SevenNet-l3i5 (machine-learned potential) predicts that intermetallic Hf$_{4}$PtMg (space group C2/m) has a Hill shear modulus of 23.88 GPa, a polycrystalline Young's modulus (Hill) of 66.85 GPa, a Hill-averaged Poisson ratio of 0.399, a longitudinal sound velocity v$_{l}$ (polycrystalline) of 3.371 km s⁻¹, a transverse acoustic velocity v$_{T}$ in polycrystalline form of 1.379 km s⁻¹ and a θ$_{D}$^el of 169.6 K.
PET-OMat-S (machine-learned potential) gives WC-type tantalum monocarbide a Hill shear modulus of 126.5 GPa, a polycrystalline Young's modulus (Hill) of 328.9 GPa and an energy relative to the rock-salt phase of 405.6 meV per atom. In the lab, TaC (B1, Fm-3m) shows a shear modulus of 220 GPa (300 K). In the lab, TaC (Fm-3m) shows a Young's modulus of 560 GPa.
MACE-MPA-0 (machine-learned potential) predicts that Zn2SeTe (space group P3m1) has a Hill shear modulus of 21.70 GPa, a polycrystalline Young's modulus (Hill) of 56.68 GPa, an elastic tensor component C$_{11}$ of 79.69 GPa, an elastic tensor component C$_{12}$ of 38.82 GPa, an elastic tensor component C$_{13}$ of 26.37 GPa and an elastic tensor component C$_{33}$ of 95.39 GPa.
PET-OMat-S (machine-learned potential) predicts that IrPt$_{3}$Si$_{4}$ (iridium platinum silicide) (space group Pm) has a Hill shear modulus of 77.88 GPa and a polycrystalline Young's modulus (Hill) of 205.2 GPa.
PET-OMat-S (machine-learned potential) predicts that WMoRuCo (space group Pmmm) has a Hill shear modulus of 102.5 GPa, a polycrystalline Young's modulus (Hill) of 272.2 GPa, a Hill-averaged Poisson ratio of 0.328, a longitudinal sound velocity v$_{l}$ (polycrystalline) of 5.543 km s⁻¹, a transverse acoustic velocity v$_{T}$ in polycrystalline form of 2.803 km s⁻¹ and a θ$_{D}$^el of 388.1 K.
PBE gives GeHf$_{2}$O$_{6}$ (space group C2) a Hill shear modulus of 12.24 GPa, a polycrystalline Young's modulus (Hill) of 24.95 GPa, a Hill-averaged Poisson ratio of 0.020, a longitudinal sound velocity v$_{l}$ (polycrystalline) of 2.339 km s⁻¹ and a transverse acoustic velocity v$_{T}$ in polycrystalline form of 1.637 km s⁻¹.
PET-OMAD-S (machine-learned potential) gives Ga$_{5}$AlN$_{6}$ (gallium aluminum nitride) (space group P3m1) a Hill shear modulus of 103.8 GPa, a polycrystalline Young's modulus (Hill) of 262.5 GPa, an elastic tensor component C$_{11}$ of 340.0 GPa, an elastic tensor component C$_{12}$ of 131.8 GPa, an elastic tensor component C$_{13}$ of 90.83 GPa and an elastic tensor component C$_{33}$ of 365.9 GPa.
PBE+D3(BJ) predicts that GeSSe (space group P3m1) has a Hill shear modulus of 21.77 GPa, a polycrystalline Young's modulus (Hill) of 55.21 GPa, an elastic tensor component C$_{11}$ of 125.5 GPa, an elastic tensor component C$_{12}$ of 44.35 GPa, an elastic tensor component C$_{13}$ of 16.83 GPa and an elastic tensor component C$_{33}$ of 33.73 GPa.
PET-OMat-S (machine-learned potential) gives PdNiGe$_{2}$ (palladium nickel germanide) (space group P2$_{1}$/m) a Hill shear modulus of 44.70 GPa, a polycrystalline Young's modulus (Hill) of 119.7 GPa, a Hill-averaged Poisson ratio of 0.339, a longitudinal sound velocity v$_{l}$ (polycrystalline) of 4.653 km s⁻¹, a transverse acoustic velocity v$_{T}$ in polycrystalline form of 2.295 km s⁻¹ and a θ$_{D}$^el of 309.8 K.
PBE gives CsCl-type CsI (space group Pm-3m) a Hill shear modulus of 5.47 GPa, a polycrystalline Young's modulus (Hill) of 13.85 GPa, an elastic tensor component C$_{11}$ of 21.17 GPa, an elastic tensor component C$_{12}$ of 4.23 GPa and an elastic tensor component C$_{44}$ of 4.05 GPa. In experiments on it, the shear modulus is 7.37 GPa (CsCl type, 286 K, Hill average of single-crystal elastic constants, ultrasonic pulse), the Young's modulus is 18 GPa (cubic, 293 K, polycrystal average from single-crystal data), the C11 is 24.6 GPa (300 K), the C12 is 6.67 GPa (single crystal, 300 K) and the C44 is 6.31 GPa (cubic, single crystal, 298 K).
MACE-MPA-0 (machine-learned potential) gives LiNbO3 (space group Pm-3m) a Hill shear modulus of 82.26 GPa, a polycrystalline Young's modulus (Hill) of 213.8 GPa, an elastic tensor component C$_{11}$ of 375.4 GPa, an elastic tensor component C$_{12}$ of 78.39 GPa, an elastic tensor component C$_{44}$ of 54.17 GPa and a Hill-averaged Poisson ratio of 0.299. Experiment gives LiNbO3 (R3c) a shear modulus of 68 GPa and a Young's modulus of 170 GPa. Experiment gives LiNbO3 (trigonal, R3c) a Poisson's ratio of 0.261 (single crystal, 298 K, Hill average of single-crystal constants, adiabatic, ultrasonic pulse).
PBE predicts that Al$_{4}$Sb$_{3}$Bi (space group P$\bar{4}$m2) (at the lattice parameters of Ga$_{4}$Sb$_{3}$Bi) has a Hill shear modulus of 27.31 GPa, a polycrystalline Young's modulus (Hill) of 68.68 GPa, an elastic tensor component C$_{11}$ of 88.45 GPa, an elastic tensor component C$_{12}$ of 19.06 GPa and an elastic tensor component C$_{13}$ of 34.78 GPa.
PBEsol gives fluorite-type stannic oxide (at the lattice parameters of ZrO$_{2}$) a Hill shear modulus of 66.49 GPa, a polycrystalline Young's modulus (Hill) of 181.3 GPa, an elastic tensor component C$_{11}$ of 526.2 GPa, an elastic tensor component C$_{12}$ of 68.56 GPa and an elastic tensor component C$_{44}$ of 19.02 GPa. As measured, unstrained SnO2 (P42/mnm) has a shear modulus of 101.7 GPa and a Young's modulus of 230 GPa (typical, dense ceramic).
GFN1-xTB (tight binding) gives ordered GaP$_{0.5}$As$_{0.5}$ (space group P3m1) (at the lattice parameters of Al$_{2}$PAs) a Hill shear modulus of 37.30 GPa, a polycrystalline Young's modulus (Hill) of 98.59 GPa, an elastic tensor component C$_{11}$ of 146.6 GPa, an elastic tensor component C$_{12}$ of 71.64 GPa, an elastic tensor component C$_{13}$ of 54.53 GPa and an elastic tensor component C$_{33}$ of 173.9 GPa.
PBE predicts that tellurium-I has a Hill shear modulus of 14.45 GPa, a polycrystalline Young's modulus (Hill) of 35.06 GPa, an elastic tensor component C$_{11}$ of 28.13 GPa, an elastic tensor component C$_{12}$ of 6.71 GPa and an elastic tensor component C$_{13}$ of 19.50 GPa. Experimentally, it has a shear modulus of 16 GPa (trigonal), a Young's modulus of 43 GPa (trigonal), a C11 of 32.7 GPa (single crystal, 295 K, sound velocity), a C12 of 9.1 GPa (single crystal) and a C13 of 25 GPa (trigonal, adiabatic).
PET-OMat-S+D3(BJ) (machine-learned potential) predicts that InGa3Se3S (space group P3m1) has a Hill shear modulus of 19.42 GPa, a polycrystalline Young's modulus (Hill) of 48.36 GPa, an elastic tensor component C$_{11}$ of 85.61 GPa, an elastic tensor component C$_{12}$ of 24.51 GPa, an elastic tensor component C$_{13}$ of 10.78 GPa and an elastic tensor component C$_{33}$ of 42.51 GPa.
Stillinger-Weber (force field) gives HgCdSTe (space group P-4m2) a Hill shear modulus of 21.07 GPa, a polycrystalline Young's modulus (Hill) of 55.41 GPa, an elastic tensor component C$_{11}$ of 73.57 GPa, an elastic tensor component C$_{12}$ of 31.83 GPa, an elastic tensor component C$_{13}$ of 41.09 GPa and an elastic tensor component C$_{33}$ of 75.93 GPa.
PET-OMAD-S (machine-learned potential) gives ordered PdGe$_{0.5}$Si$_{0.5}$ (space group P2$_{1}$) (remark: doubtful: it relaxed to a cell whose proportions differ from the given one's by over 8%) a Hill shear modulus of 29.95 GPa, a polycrystalline Young's modulus (Hill) of 84.10 GPa, a Hill-averaged Poisson ratio of 0.404, a longitudinal sound velocity v$_{l}$ (polycrystalline) of 4.588 km s⁻¹, a transverse acoustic velocity v$_{T}$ in polycrystalline form of 1.843 km s⁻¹ and a θ$_{D}$^el of 253.3 K.
SevenNet-l3i5 (machine-learned potential) predicts that Ti$_{2}$TaN$_{3}$ (titanium tantalum nitride) (space group Immm) has a Hill shear modulus of 104.5 GPa and a polycrystalline Young's modulus (Hill) of 280.6 GPa.
PBE predicts that HgS (mercuric sulfide) (space group P6$_{3}$mc) (remark: doubtful) has a Hill shear modulus of 14.46 GPa, a polycrystalline Young's modulus (Hill) of 39.58 GPa, an elastic tensor component C$_{11}$ of 71.28 GPa, an elastic tensor component C$_{12}$ of 45.00 GPa, an elastic tensor component C$_{13}$ of 34.32 GPa and an elastic tensor component C$_{33}$ of 81.83 GPa.
PET-OMat-S (machine-learned potential) gives intermetallic Mo$_{3}$Ag (space group Pm$\bar{3}$n) a Hill shear modulus of 41.72 GPa, a polycrystalline Young's modulus (Hill) of 117.4 GPa, an elastic tensor component C$_{11}$ of 340.3 GPa, an elastic tensor component C$_{12}$ of 143.8 GPa, an elastic tensor component C$_{44}$ of 21.48 GPa and a Hill-averaged Poisson ratio of 0.407.
PET-OMat-S (machine-learned potential) predicts that TiNiGePb (space group Pmn2$_{1}$) has a Hill shear modulus of 29.08 GPa, a polycrystalline Young's modulus (Hill) of 75.91 GPa, a Hill-averaged Poisson ratio of 0.305, a longitudinal sound velocity v$_{l}$ (polycrystalline) of 3.476 km s⁻¹, a transverse acoustic velocity v$_{T}$ in polycrystalline form of 1.840 km s⁻¹ and a θ$_{D}$^el of 230.8 K.
r²SCAN predicts that cubic tin(II) telluride has a Hill shear modulus of 30.85 GPa, a polycrystalline Young's modulus (Hill) of 75.10 GPa, an elastic tensor component C$_{11}$ of 126.5 GPa, an elastic tensor component C$_{12}$ of 3.16 GPa, an elastic tensor component C$_{44}$ of 18.64 GPa and a Hill-averaged Poisson ratio of 0.217. In experiments on it, the shear modulus is 20.8 GPa (isotropic average of measured elastic constants), the Young's modulus is 51.2 GPa (ultrasonic pulse echo), the C11 is 112.5 GPa (298 K), the C12 is 2.1 GPa (298 K), the C44 is 9.7 GPa (single crystal) and the Poisson's ratio is 0.267 (isotropic average of measured elastic constants).
PET-MAD-S 1.6 (machine-learned potential) gives Cs2ZrWCl6 (space group P-3m1) a Hill shear modulus of 13.46 GPa, a polycrystalline Young's modulus (Hill) of 33.96 GPa, an elastic tensor component C$_{11}$ of 28.73 GPa, an elastic tensor component C$_{12}$ of 12.44 GPa, an elastic tensor component C$_{13}$ of 18.67 GPa and an elastic tensor component C$_{33}$ of 85.23 GPa.